DFT-LDA predicts that a (100)-oriented film of Nb-Rh compound NbRh5 (about 8 Å thick, with tantalum in place of the outermost niobium) has a density of states within about 0.2 eV of the Fermi level of 1.361 states/eV per atom.
GGA-PBEsol predicts that the (11-20) surface of La-In-Al compound LaInAl (P-6m2) (film 9.5 angstroms in thickness) has a surface energy of 1.1 J/m2.
BLYP gives the (11-20) surface of barium titanium hydride (BaTiH4) (R-3m) (film 6.9 angstroms in thickness) a work function of 0.3 eV.
HSE predicts that Cl substituting for S (next to 4 Cd) in CdZnSSe (P3m1) (6.25% Cl) has a calculated widest gap near the Fermi level of 1.492 eV and a calculated gap between filled and empty levels of 0.000 eV. As measured, Cd0.5Zn0.5S0.5Se0.5 (wurtzite, P63mc) has a band gap of 2.45 eV (film, 300 K, optical transmission).
WC predicts that a Ge atom occupying a Si lattice site (Ge_Si) in lithium metasilicate (Cmc2_1) (substituted fraction x = 1/6) (remark: doubtful: it includes the strain energy of another functional's geometry) has a substitution energy of 3.4 eV.
r²SCAN+D3(BJ) predicts that a 2D slab of HgGaTeI (P3m1) (2-layer) (remark: doubtful) has an electron affinity of 3.7 eV.
GGA-PBEsol predicts that the (10-10) surface of Ti-Co-Cu compound Ti3Co2Cu3 (P-62m) (film 11.2 angstroms in thickness) has a work function of 4.0 eV.
SevenNet-0 (machine-learned potential) predicts that the Ba-Rh-Ir-Sn compound BaRhIrSn2 (P4/nmm) has a bulk modulus of 88 GPa.
PBEsol+DMFT gives the Fe-Pt-Cu compound FePt3Cu2 (Cmmm) a largest lasting moment of a d shell in the paramagnet of 2.778 μB and a largest instantaneous moment of a d shell of 2.951 μB.
HSE gives Al substituting for Pb (site 3 of 3) in Pb3Cd4S5Se2 (P1) (1 in 6) a calculated widest gap near the Fermi level of 1.179 eV and a calculated gap between filled and empty levels of 0.000 eV.
r²SCAN gives a neutral vacancy on the Mo sublattice (V_Mo) (site 4 of 5) in W-Mo-Pt compound WMo8Pt3 (P2/m) (simulation box of 24 atoms) a mean outward shift of the defect site's first shell of neighbours of -0.025 Å and a largest shift of a host atom of 0.068 Å.
r²SCAN predicts that a Zn atom occupying a Mn lattice site (Zn_Mn) in potassium manganese selenide (K2MnSe2) (Ibam) (substituted fraction x = 1/6) (remark: not the ground state) has a lattice constant a of 7.061 Å, a lattice constant b of 13.23 Å, a lattice constant c of 6.497 Å, a mean distance from the doped site to its 4 nearest neighbours of 2.505 Å and a change in volume per atom of -0.821 %.
GGA-PBEsol predicts that a Mo atom occupying an As lattice site (Mo_As) in CaAgAsO4 (Cmcm) (substituted fraction x = 1/4) (remark: doubtful) has a net spin moment of the cell of 0.249 μB and a largest spin moment on one atom of 0.091 μB.
r²SCAN gives scandium digermanide (Cmcm) a density of states within about 0.2 eV of the Fermi level of 0.377 states/eV per atom.
SCAN+rVV10 predicts that the (110) surface of nickel silver silicide (Ni2AgSi) (P4/mmm) (film 9.7 angstroms in thickness) has a work function of 4.7 eV.
GGA-PBEsol gives a neutral vacancy on the Ga sublattice (V_Ga) (site 2 of 2) in indium gallium aluminum phosphide (InGa2Al3P6) (P3m1) (simulation box of 48 atoms) (remark: doubtful: the moment doesn't fit the electron count, so bands are partly filled on this k-mesh) a net spin moment of the cell of 1.122 μB and a largest spin moment on one atom of 0.274 μB.
GGA-PBEsol gives the (101) surface of Fe-Co-Pd compound Fe5Co3Pd2 (P4/mmm) (film 10.8 angstroms in thickness) a magnetic moment of 2.0 μB/atom.
HSE gives the (001) surface of Pt-Cu compound Pt2Cu5 (C2/c) (film 10.2 angstroms in thickness) a work function of 4.5 eV.
r²SCAN+rVV10 predicts that a 2D slab of MnC2O6 (R-3) (2-layer) has a magnetic moment of 0.3 μB/atom.
DFT-LDA predicts that Sn substituting for Al in La6AlBi (P4/mmm) (1 in 4) has a density of states within about 0.4 eV of the Fermi level of 1.129 states/eV per atom.
r²SCAN+D3(BJ)-ATM predicts that a Ba atom occupying a Na lattice site (Ba_Na) in sodium carbide (Immm) (substituted fraction x = 1/16) (remark: doubtful: the moment doesn't fit the electron count, so bands are partly filled on this k-mesh) has a net spin moment of the cell of 0.532 μB and a largest spin moment on one atom of 0.032 μB.
r²SCAN gives the (001) surface of lanthanum iridium boride (LaIr4B4) (P4_2/n) (film 5.9 angstroms in thickness) a calculated band gap of 0.0 eV.
TM gives strontium gallium telluride (Sr2GaTe4) (P2_1/m) a density of states within about 0.4 eV of the Fermi level of 0.081 states/eV per atom.
HSE gives NaSnF2Br (P2_1/m) a volume of 21 Å³/atom.